Task: estimate the optB88-vdW result for tetragonal Ag₂SnPbI₆ in P4/m, #83 (remark: doubtful: so small a gap may close between the k-points).
Answer: theoretical band gap 0.0 eV

Q: What does AM05 give for orthorhombic ThCoZn₄ in Cmcm, #63?
A: The theoretical band gap is 0.0 eV.

Q: What does DFT-LDA give for orthorhombic Hf₂ZrNbO₈ in Pmm2, #25 (-1.2% biaxial strain in the (010) plane) (remark: doubtful)?
A: The density of states within about 0.4 eV of the Fermi level is 0.246 states/eV per atom.

Task: estimate the DFT-LDA result for tetragonal Sr₂TaSnO₆ in P4/mmm, #123.
Answer: formation energy -2.9 eV/atom

Task: estimate the GGA-PBEsol result for As2O5 in Fdd2.
Answer: electron effective mass 0.45 m_e

Q: What does PBE+U give for hexagonal Co₄InAlO₇ in P6₃/mmc, #194?
A: The volume is 12 Å³/atom.

Q: What does GGA-PBEsol give for hexagonal ordered Hf₀.₅Ti₀.₅B₂ in P6/mmm, #191?
A: The volume is 9 Å³/atom.

Task: estimate the PBE+D3(BJ) result for trigonal Hg₂ZnTe₃ in P3m1, #156.
Answer: volume 33 Å³/atom

Task: estimate the PBE+D3(BJ) result for trigonal Zn₃In₂Te₆ in P3m1, #156.
Answer: formation energy -0.3 eV/atom

Q: What does GGA-PBE give for rock salt CdTe?
A: The volume is 28 Å³/atom.
When CdTe (F-43m) is measured, the volume is 34.01 Å³/atom (diffraction).

Q: What does BLYP+D3 give for tetragonal KAlTe₂ in I4/mcm, #140 (-1% biaxial strain in the (001) plane)?
A: The theoretical band gap is 1.7 eV.

Q: What does PET-OMAD-S (machine-learned potential) give for monoclinic Nb₄W₂C₃ in C2/m, #12?
A: The shear modulus (Hill average) is 68.82 GPa, the Young's modulus (Hill average) is 187.5 GPa, the Poisson's ratio (Hill average) is 0.362, the longitudinal speed of sound in a polycrystal is 5.438 km/s, the transverse speed of sound in a polycrystal is 2.526 km/s and the elastic Debye temperature is 357.8 K.

Task: estimate the r²SCAN result for rhombohedral Y₃InN₄ in R-3m, #166.
Answer: formation energy -1.5 eV/atom

Task: estimate the GGA-PBE result for a two-dimensional structure of NiO₈F₂.
Answer: magnetic moment 0.2 μB/atom

Q: What does GGA-PBE give for orthorhombic TiSiO₄ in Cmmm, #65 (+1.5% biaxial strain in the (010) plane, other dimensions held)?
A: The hole mass (harmonic mean over directions) is 1.901 m_e, the energy relative to the unstrained cell is 9.265 meV/atom and the mean in-plane stress, positive in tension is 10.20 GPa.

Task: estimate the GGA-PBEsol result for Co3Cu in C2/m (remark: doubtful: it includes the strain energy of another functional's geometry).
Answer: formation energy 0.1 eV/atom

Q: What does GGA-PBE give for CuPt-ordered In₀.₅Ga₀.₅P in R3m, #160 (-2.4% biaxial strain in the (10-10) plane)?
A: The energy relative to the unstrained cell is 12.26 meV/atom and the mean in-plane stress, positive in tension is -3.493 GPa.

Q: What does rev-vdW-DF2 give for orthorhombic ordered Sn₀.₅Ge₀.₅Se in Cmc2₁, #36 (remark: doubtful: the gap is so narrow that the bands may be inverted)?
A: The hole mass (harmonic mean over directions) is 0.296 m_e.

Task: estimate the r²SCAN result for hexagonal Ba₃SnTa₂O₉ in P6₃/mmc, #194.
Answer: formation energy -3.0 eV/atom

Task: estimate the GGA-PBE result for cubic LiRuCd₂ in Fm-3m, #225.
Answer: mean Fermi velocity 4.324 10⁵ m/s

Q: What does r²SCAN give for orthorhombic Cs₂Se₃ in Cmc2₁, #36?
A: The elastic Debye temperature is 119.4 K.

Q: What does r2SCAN+D3(BJ) give for trigonal Se in P3₁21, #152?
A: The volume is 27 Å³/atom.
Experiment gives Se (P3121) a volume of 26.10 Å³/atom (diffraction).

Q: What does GGA-PBEsol give for Ga3PAs2 in Pmm2?
A: The volume is 22 Å³/atom.

Task: estimate the GGA-PBEsol result for a sheet of PbO (+3% uniaxial strain in its plane, at right angles to a shortest lattice vector, other dimensions held).
Answer: electron affinity 2.2 eV

Q: What does r²SCAN give for cubic NbC in F-43m, #216 (+1.5% uniaxial strain along [111])?
A: The density of states within about 0.2 eV of the Fermi level is 0.449 states/eV per atom, the mean Fermi velocity is 5.771 10⁵ m/s, the energy relative to the unstrained cell is 2.146 meV/atom and the uniaxial stress, positive in tension is 3.293 GPa.

Task: estimate the PET-MAD-S 1.6 (machine-learned potential) result for trigonal Sc₂Ge₂S₅ in P-3m1, #164 (remark: doubtful: it includes the strain energy of another functional's geometry).
Answer: formation energy -1.3 eV/atom

Task: estimate the r²SCAN result for monoclinic Sc₃BN₄ in Pm, #6.
Answer: electron effective mass 0.89 m_e

Task: estimate the rev-vdW-DF2 result for HPbOCl in Pnma (+2.25% shear strain between [001] and [010]).
Answer: mean distance to the nearest neighbour 1.739 Å, shortest distance from Cl to its first shell of neighbours 2.569 Å and longest distance from Cl to its first shell of neighbours 2.688 Å

Q: What does GGA-PBEsol give for MoCoSiGe in Pmm2?
A: The density of states within about 0.4 eV of the Fermi level is 0.761 states/eV per atom.

Q: What does GGA-PBE give for trigonal HgBiS₂ in P3m1, #156?
A: The volume is 30 Å³/atom.

Task: estimate the r2SCAN+D3(BJ) result for SiCl3 in C2/m (+6.75% shear strain between [010] and [100]).
Answer: mean distance to the nearest neighbour 2.029 Å, shortest distance from Cl to its first shell of neighbours 2.027 Å and longest distance from Cl to its first shell of neighbours 2.031 Å

Q: What does GGA-PBE give for rhombohedral Fe₅NiO₈ in R-3m, #166 (+0.5% biaxial strain in the (0001) plane) (remark: not the ground state; doubtful)?
A: The magnetic moment is 1.6 μB/atom.